{"formula": "tetragonal Al₄GeIr₅", "sg": "P4/mmm, #123", "case": "+2% uniaxial strain along [110]", "xc": "PBEsol", "frequency of the lowest Γ-point optical mode (negative values denote imaginary frequencies) [1/cm]": 28.82}
{"formula": "rhombohedral Ba₂C₆MgN₆O₆", "sg": "R-3, #148", "xc": "HSE06", "atomic volume [Å³ per atom]": 11.5, "expt.": "volume = 11.37 Å³/atom (153 K, diffraction)"}
{"formula": "monoclinic FRbSe₂Sn", "sg": "P2₁/m, #11", "xc": "PBEsol", "atomic volume [Å³ per atom]": 25.7}
{"formula": "SnNbAsO6", "sg": "P312", "xc": "HSE06", "ΔEf [eV/atom]": -1.71}